DFT results

Compound	Symmetry	Case	Theory	Remark	Result	lab value
CaLuCuS3	Cmcm	-	DFT-r2SCAN	-	volume 20 Å³ per atom	-
C10H6I6N2O2	P-1, No. 2	-	rVV10	-	hole mass (harmonic mean over directions) 1.728 m_e; shear modulus (Hill average) 5.28 GPa; Young's modulus (Hill average) 13.61 GPa; Poisson's ratio (Hill average) 0.288; longitudinal speed of sound in a polycrystal 2.289 km/s	-
MnCr4Al	F-43m, No. 216	at the lattice parameters of WCr4Al	DFT-PBEsol	-	magnetic moment 0.2 μB per atom	-
LaCdIn2Al4	P4/mmm, No. 123	+1.5% [110] uniaxial strain	DFT-HSE06	-	calculated band gap 0.0 eV	-
U2Ir2In	P4/mbm	-	DFT-PBEsol	-	density of states within about 0.2 eV of the Fermi level 1.956 states/eV per atom; spin polarisation near the Fermi level 40.19 %; largest spin moment on one atom 0.445 μB	-
Ca2WO4	I4/mmm	-	OFR2	-	density of states within about 0.2 eV of the Fermi level 0.346 states/eV per atom	-
Pt3Ni5	R3m, No. 160	spin-polarized, FM	DFT-PBEsol	-	magnetic moment 0.5 μB per atom	-
AuSn4	I41/a, No. 88	-	TM	-	volume 25 Å³ per atom	AuSn4 (Aea2): volume 24.84 Å³/atom (diffraction)
Mg2SiO4	I4/mmm, No. 139	-	DFT-PBEsol	-	volume 9 Å³ per atom	Mg2SiO4 (Pnma): volume 10.31 Å³/atom (77 K, diffraction)
Co5Si	P-3m1, No. 164	-	mBEEF	-	magnetic moment 1.4 μB per atom	-
MnRhO4	P21	-	r2SCAN+D3(BJ)	doubtful	density of states within about 0.4 eV of the Fermi level 0.369 states/eV per atom; spin polarisation near the Fermi level 64.53 %; largest spin moment on one atom 2.735 μB	-
Mg8SeTe7	Fmm2, No. 42	-	DFT-r2SCAN	-	hole mass (harmonic mean over directions) 0.766 m_e	-